DFT results

Crystal	Symmetry	System	Theory	Remark	Result	expt.
HfMg4N8Si2Sn	P1, no. 1	-	PET-OMAD-S (machine-learned potential)	-	V/N 12.1 Å³ per atom	-
FeNaO2	R-3m, no. 166	ε_[0001] = +1.6%, uniaxial	LDA	-	average strain perpendicular to the loading direction -0.347 %	-
cubic O3PbZr	Pm-3m, no. 221	-	SCAN	-	electron band mass 0.28 m_e	-
PTa	I41md, no. 109	-	r2SCAN	-	V/N 15.8 Å³ per atom	-
GaN2Sc	R-3m, no. 166	-	PBEsol	-	wavenumber of the lowest-lying optical phonon at the Brillouin zone centre (negative if imaginary) 134.1 cm^-1; ⟨ε∞⟩ 8.984	-
AlN	-	(10-10) plane strained biaxially by -2.4%	r2SCAN+D3(BJ)	-	V/N 10.0 Å³ per atom	unstrained AlN (P63mc): volume = 10.43 Å³/atom (diffraction)
Fe2O3	R-3c, no. 167	-	WC	-	near-Fermi-level density of states (DOS, window half-width ≈ 0.2 eV) 0.772 states/eV per atom; spin polarization around the Fermi energy -99.52 %; maximum local spin moment 0.906 Bohr magnetons	Fe2O3 (α, R-3c): ordered moment = 4.9 μB (for Fe)
L21 MnRh2Sn	-	-	PW91	-	total magnetic moment per atom 1.18 Bohr magnetons per atom	saturation moment per atom = 0.775 μB (L2_1)
HfSi4Ta2Ti	Pmmm, no. 47	at a pressure of 10 GPa	PBE	-	near-Fermi-level density of states (DOS, window half-width ≈ 0.2 eV) 0.457 states/eV per atom	-
GeMg2N4Sn	Pc, no. 7	(001) plane strained biaxially by -1%	PBE	-	electron band mass 0.21 m_e	-
Ge3Sn3N8	P-6	-	PBE	doubtful: it includes the strain energy of another functional's geometry	formation energy 0.22 eV per atom	-
Mn2FeCo	P4/mmm	+1% uniaxial strain along [001]	SCAN	doubtful: it includes the strain energy of another functional's geometry	strain energy per atom -0.869 meV atom⁻¹	-